DFT results

## Ba$_{3}$RhMn$_{2}$O$_{9}$ (R3m, no. 160)
PET-OMat-S (machine-learned potential) results
B$_{0}$: 90 GPa

## Rb$_{2}$Sb$_{2}$Co$_{2}$O$_{7}$ (C2/m, no. 12)
PBE+U results
net spin moment: 0.00 μB per atom

## Ca$_{5}$Cr$_{5}$O$_{14}$ (P$\bar{3}$m1, no. 164)
r2SCAN results
maximum site-projected spin moment: 2.700 μB

## fcc Ir
LDA results
volume: 14.0 Å3/atom
experiment: volume 14.15 Å³/atom (diffraction)

## In$_{4}$TeSe$_{2}$S (P3m1, no. 156)
vdW-DF-cx results
volume: 29.9 Å3/atom

## ordered Hf$_{0.5}$Ti$_{0.5}$O$_{2}$ (Pmmm, no. 47), +1.5% [010] uniaxial strain
r2SCAN results
directionally averaged hole effective mass (harmonic mean): 2.305 m_0
strain energy per atom: 3.153 meV atom⁻¹
σ$_{uniaxial}$ (tensile > 0): 6.120 GPa

## wurtzite SiGe (P63mc), -3% uniaxial strain along [11-20]
Tersoff (force field) results
strain energy per atom: 8.668 meV atom⁻¹
σ$_{uniaxial}$ (tensile > 0): -4.256 GPa

## BaAu$_{2}$PAs (I4mm, no. 107)
SevenNet-0 (machine-learned potential) results
remark: without LO-TO splitting
top zone-centre optical mode: 259 cm⁻¹

## InGaSe$_{3}$ (R32, no. 155)
MACE-MPA-0 (machine-learned potential) results
Hill shear modulus: 6.65 GPa
modulus of elasticity (Hill average): 19.23 GPa
elastic constant C$_{11}$: 84.52 GPa
elastic constant C$_{12}$: 67.05 GPa
elastic constant C$_{13}$: 36.45 GPa
elastic constant C$_{33}$: 83.96 GPa

## RuNiCuAl$_{3}$ (P3m1, no. 156)
AM05 results
calculated bandgap energy: 0.00 eV

## In$_{8}$GeSiO$_{16}$ (P$\bar{1}$, no. 2)
TPSS results
remark: doubtful
directionally averaged hole effective mass (harmonic mean): 5.541 m_0

## MgCu$_{3}$O$_{4}$ (Cm, no. 8), pressure: 5 GPa
PBEsol results
density of states within about 0.2 eV of the Fermi energy: 0.906 states/eV per atom